Simulation summary

We ran GFN1-xTB (tight binding) on ordered W0.5Mo0.5S2 [R3m] (+2.25% biaxial strain in the (0001) plane, other dimensions held) (remark: doubtful: it relaxed to a cell whose proportions differ from the given one's by over 8%) and found that its theoretical smallest direct gap is 0.930 eV. Measurements on unstrained W0.5Mo0.5S2 (alloy, P63/mmc) find a smallest direct gap of 1.92 eV (80 K, reflectance).